Computed values

Formula  Symmetry  System  measured  Method  Remark  Result
NaAgF2  R-3m  (010) surface, 9.8 Å film  -  DFT-PBEsol  -  VBM depth below vacuum 5.55 eV
CuGa5O8  F-43m, No. 216  neutral H interstitial, 28-atom supercell, referenced to the pure elements  -  WC  doubtful: it includes the strain energy of another functional's geometry  defect formation energy 0.95 eV
AgOF  C2/m  (010) surface, 9.6 Å film  -  DFT (LDA)  -  VBM depth below vacuum 5.97 eV
enargite-type copper selenophosphate  -  -  band gap = 1.35 eV (optical band gap)  CAM-B3LYP  -  calculated largest energy gap near the Fermi level 3.673 eV; calculated electronic gap between occupied and empty levels 3.673 eV
pseudowollastonite-type strontium metasilicate  -  -  -  PBE0  -  calculated largest energy gap near the Fermi level 7.154 eV; calculated electronic gap between occupied and empty levels 7.154 eV
Cr3FeMn2O8  R-3m, No. 166  neutral O monovacancy (next to 3 Cr and 1 Mn), 28-atom supercell, referenced to the pure elements  -  DFT-r2SCAN  -  defect formation energy 5.52 eV
NiRh4Si2  R-3m, No. 166  Ge substitutional on Si, 1 out of 8  -  DFT-PBEsol  -  unit-cell parameter a 4.032 angstrom; cell length c 19.72 angstrom; average distance from the impurity site to the 8 nearest atoms 2.503 angstrom; relative change in mean atomic volume 0.728 %
Ra2ScWO6  Fm-3m  Nb substituting for W, 1 in 4  -  r2SCAN+SOC  -  N(E) within ~0.4 eV of E_F 0.265 states/eV per atom
Cr4AuGaC2  P-6m2  -  -  PBEsol+DMFT  -  largest lasting magnetic moment of any d shell in the paramagnetic regime 0.524 Bohr magnetons; largest instantaneous d-electron local moment 2.010 Bohr magnetons; quasiparticle mass renormalization 1.395
In3Al3As4Sb2  C222  neutral In vacancy (next to 2 As and 2 Sb), 24-atom cell  -  DFT-HSE06  -  calculated largest energy gap near the Fermi level 0.754 eV; calculated electronic gap between occupied and empty levels 0.000 eV
CoGa2  P21/m  Cd substituting for Ga (11-fold site), 1 in 24  -  DFT-HSE06  -  N(E) within ~0.4 eV of E_F 0.236 states/eV per atom
CoGe2IrLa  I-4m2, No. 119  neutral Co-on-Ge antisite defect, 25-atom supercell, referenced to the pure elements  -  N12  doubtful: it includes the strain energy of another functional's geometry  defect formation energy 2.16 eV
S8Ta2VW  Pmm2, No. 25  P substitutional on S (next to 1 Ta and 2 V), 1 out of 16  -  HSE06+D3(BJ)  -  total spin moment per cell 3 Bohr magnetons; largest local spin magnetic moment μ_spin 1.403 Bohr magnetons
Sn4TeS7  -  sheet  -  DFT-HSE06  doubtful  E_vac − E_CBM 5.24 eV
Al7AsP6  Imm2, No. 44  neutral P monovacancy (site 1 of 3), 28-atom supercell, referenced to the pure elements  -  DFT-PBEsol  -  defect formation energy 3.88 eV
In2N3Sc  Immm, No. 71  (010) surface, 11.6 Å thick  -  DFT-HSE06  -  E_vac − E_CBM 2.92 eV
CoCuPdPt  P4mm, No. 99  Fe substitutional on Co, 1 out of 8  -  DFT-r2SCAN  -  N(E) within ~0.4 eV of E_F 0.638 states/eV per atom; spin polarization near the Fermi level -48.80 %; total spin moment per cell 22.27 Bohr magnetons; largest local spin magnetic moment μ_spin 3.447 Bohr magnetons
C5NbZr5  C2/m, No. 12  (100) surface, 4.9 Å thick  -  r2SCAN+SOC  -  N(E) within ~0.2 eV of E_F 0.572 states/eV per atom
LuO3V perovskite  -  (100) surface, 5.5 Å thick  -  HSEsol  -  magnetic moment 0.40 μ_B/atom
ordered TiTa0.5Nb0.5C2  P4mm, No. 99  (110) surface, 8.8 Å thick  -  DFT-PBEsol  -  N(E) within ~0.2 eV of E_F 0.213 states/eV per atom
Mn2S4Ti  Cm, No. 8  (010) surface, 8.0 Å thick  -  HSE12  -  largest local spin magnetic moment μ_spin 4.251 Bohr magnetons
germania  Pnma, No. 62  -  GeO2 (P42/mnm): volume = 9.22 Å³/atom (diffraction)  DFT-HSE06  -  average volume per atom 12.9 A^3/atom
strontium monofluorophosphate  P2_1/c, No. 14  (001) surface, 6.9 Å thick  -  DFT-HSE06  -  mean nearest-neighbor separation 1.685 angstrom; extent of the slab's atomic coordinates along the surface normal 5.726 angstrom; shortest nearest-neighbor distance 1.491 angstrom
AlCaPt2Si  P4/nmm, No. 129  -  -  DFT-HSE06  -  calculated E_gap 0.00 eV
Zn2GeSi2O8  P-1  neutral Si vacancy, 26-atom cell  -  DFT-r2SCAN  doubtful  largest local spin magnetic moment μ_spin 0.750 Bohr magnetons
BaCaSi  Pnma, No. 62  (100) surface, 12.7 Å thick  -  HISS+SOC  doubtful: the gap is so narrow that the bands may be crossed or inverted  calculated direct band gap 0.259 eV
HO2Yb  P2_1/m, No. 11  -  -  DFT-PBEsol  -  compression modulus 130 GPa
CsGdS2  R-3m  Ba substituting for Cs, 1 in 7  -  DFT-HSE06  doubtful: it includes the strain energy of another functional's geometry  substitution energy E_sub -0.15 eV
KNa2NiO2  I4/mmm  Sn substituting for Ni, 1 in 5  -  HISS  -  total spin moment per cell 5 Bohr magnetons; largest local spin magnetic moment μ_spin 0.947 Bohr magnetons
FeSn4  P4/mcc  -  -  DFT-HSE06  doubtful  N(E) within ~0.2 eV of E_F 0.136 states/eV per atom
chalcopyrite cadmium tin phosphide  I-42d, No. 122  Mg substitutional on Sn, 1 out of 8  -  r2SCAN+D3(BJ)-ATM  -  substitution energy E_sub 0.83 eV
CGe4Si5  Cm, No. 8  -  -  DFT-PBEsol  -  N(E) within ~0.2 eV of E_F 0.052 states/eV per atom; G_VRH 62.67 GPa; VRH-averaged elastic modulus E 153.5 GPa; Poisson's ratio (Hill) 0.225; empirically estimated Vickers hardness 9.463 GPa; polycrystalline longitudinal sound velocity 6.705 km s⁻¹